trigonal W₂Sn₂S₃Se₅ in P3m1, No. 156, at 4 GPa by PBE+D3(BJ) => unit-cell edge length a 3.378 Å, lattice parameter c 23.91 Å, crystallographic density Dx 7.704 g cm⁻³, average nearest-neighbor distance 2.571 Å, minimum distance from W to its nearest neighbors 2.455 Å, longest W bond length in the first coordination shell 2.549 Å
trigonal Si₂C in P3m1, No. 156 by PBEsol => unit-cell edge length a 3.059 Å, lattice parameter c 18.69 Å, crystallographic density Dx 2.989 g cm⁻³, average nearest-neighbor distance 1.985 Å
orthorhombic MgScGe₂ in Amm2, No. 38, +0.8% biaxial strain in the (001) plane by PBEsol => unit-cell edge length a 3.776 Å, unit-cell edge length b 4.073 Å, lattice parameter c 9.939 Å, crystallographic density Dx 4.661 g cm⁻³, average nearest-neighbor distance 2.667 Å, minimum distance from Sc to its nearest neighbors 2.766 Å
monoclinic Sc₃InGaN₅ in Cm, No. 8, +1.2% biaxial strain in the (001) plane by PBEsol => unit-cell edge length a 10.61 Å, unit-cell edge length b 3.198 Å, lattice parameter c 7.678 Å, crystallographic density Dx 5.714 g cm⁻³, average nearest-neighbor distance 2.188 Å, minimum distance from Sc to its nearest neighbors 2.174 Å
PbSnSTe in R3m, +1.2% biaxial strain in the (0001) plane by PBEsol => unit-cell edge length a 4.362 Å, lattice parameter c 20.76 Å, crystallographic density Dx 7.072 g cm⁻³, average nearest-neighbor distance 2.988 Å, minimum distance from Pb to its nearest neighbors 2.986 Å, longest Pb bond length in the first coordination shell 3.203 Å
L10 PtZn in P4/mmm, No. 123 by PBE => unit-cell edge length a 2.877 Å, lattice parameter c 3.534 Å, crystallographic density Dx 14.79 g cm⁻³, average nearest-neighbor distance 2.694 Å, minimum distance from Pt to its nearest neighbors 2.694 Å, longest Pt bond length in the first coordination shell 2.877 Å [measured: a = 2.864, c = 3.51 Å (diffraction)]
monoclinic Ti₂TaNbO₈ in Pm, No. 6, +1.6% biaxial strain in the (100) plane by PBEsol => unit-cell edge length a 4.627 Å, unit-cell edge length b 3.009 Å, lattice parameter c 9.629 Å, crystallographic density Dx 6.162 g cm⁻³, average nearest-neighbor distance 1.970 Å, minimum distance from O to its nearest neighbors 1.933 Å
orthorhombic DyNiPb₄ in Cmcm, No. 63 by PBE => unit-cell edge length a 4.318 Å, unit-cell edge length b 21.90 Å, lattice parameter c 6.741 Å